Computed values

compound  space group  case  method  remark  result  measured
B1 MgO  -  -  WC  -  mean atomic volume 9.5 Å^3/atom  volume = 9.34 Å³/atom (296 K, diffraction)
Fe3Y  R-3m  -  PBE  -  mean atomic volume 15.1 Å^3/atom  -
Sn2NbS3Se3  P3m1  -  LDA  -  electronic DOS g(EF) 0.292 states/eV per atom  -
Pd2CaAs2  I4/mmm  -3% biaxial strain in the (001) plane  r2SCAN  without LO-TO splitting  top zone-centre optical mode 241 cm^-1  -
CdPbCs2Br6  Pmm2  -  SevenNet-l3i5 (machine-learned potential)  -  E_f -1.36 eV per atom  -
In2GaAl3N6  Cm  -2.4% uniaxial strain along [100]  PBEsol  -  average electron effective mass 0.20 m_0  -
AlGaIn2O6  Cm  -1% biaxial strain in the (001) plane  PBEsol  -  length of lattice vector a 12.01 Å; length of lattice vector b 3.096 Å; length of lattice vector c 6.442 Å; mass density 6.083 g/cm³; mean nearest-neighbor separation 1.931 Å; minimum first-shell coordination distance d_min of In 1.983 Å  -
CdCs4AsP  R3m  -  r2SCAN+D3(BJ)  -  E_f -0.51 eV per atom  -
ordered Sn0.25Ge0.625Si0.125  P3m1  +1.5% uniaxial strain along [0001]  PET-OMat-S (machine-learned potential)  -  energy relative to the unstrained structure 1.962 meV per atom; stress along the uniaxial loading direction (positive for tension) 1.573 GPa  -
MoC  Fm-3m  on the lattice of VC  r2SCAN  -  DOS within ~0.2 eV of EF 0.506 states/eV per atom  -
Hf2SiC3  Cm  -  PET-OMat-S (machine-learned potential)  -  E_f 0.21 eV per atom  -
ordered Sn0.5Si0.5O2  P21  -  PBE  -  calculated band gap 3.19 eV  -
rocksalt LaSb  Fm-3m  +1.5% biaxial strain in the (001) plane, other dimensions held  revPBE+D3(BJ)-ATM  -  lowest optical phonon frequency at Γ (imaginary shown as negative) 116.2 cm^-1  -
NbRe3S5Se3  P3m1  -  rev-vdW-DF2  -  DOS within ~0.4 eV of EF 0.797 states/eV per atom  -
B2 PdCu  Pm-3m  -  SevenNet-0 (machine-learned potential)  without LO-TO splitting  top zone-centre optical mode 195 cm^-1  -
HfZrTiN3  Imm2  -0.8% uniaxial strain along [100]  r2SCAN  -  mean atomic volume 11.1 Å^3/atom  -
Fe2AsBr  P-6m2  -  r2SCAN  -  magnetic moment per atom 1.45 μ_B/atom  -
Li6O2ClBr  P4/mmm  +2% biaxial strain in the (001) plane  LDA  without LO-TO splitting  top zone-centre optical mode 631 cm^-1  -
AlNi2Ag  P3m1  -3.6% biaxial strain in the (10-10) plane  PBE  -  length of lattice vector c 8.062 Å; mass density 7.946 g/cm³; mean nearest-neighbor separation 2.472 Å; minimum first-shell coordination distance d_min of Al 2.404 Å; maximum first-shell bond length around aluminum 2.804 Å; out-of-plane strain ε⊥ for the (10-10) orientation 4.023 %  -
Sn3Si7  R3m  +1.5% biaxial strain in the (0001) plane  GFN1-xTB (tight binding)  -  mean atomic volume 25.5 Å^3/atom  -
PHF2  P212121  -2.25% biaxial strain in the (001) plane  vdW-DF-cx  -  mean atomic volume 11.4 Å^3/atom  -
VCsTeO6  Imma  -  PBE+U  -  length of lattice vector a 7.124 Å; length of lattice vector b 7.275 Å; length of lattice vector c 10.18 Å  -
Pd2Ge  P63/mmc  at 6 GPa  revPBE  -  mean atomic volume 15.2 Å^3/atom  -
K  Im-3m  -  PBE  -  mean atomic volume 73.1 Å^3/atom  volume = 75.62 Å³/atom (diffraction)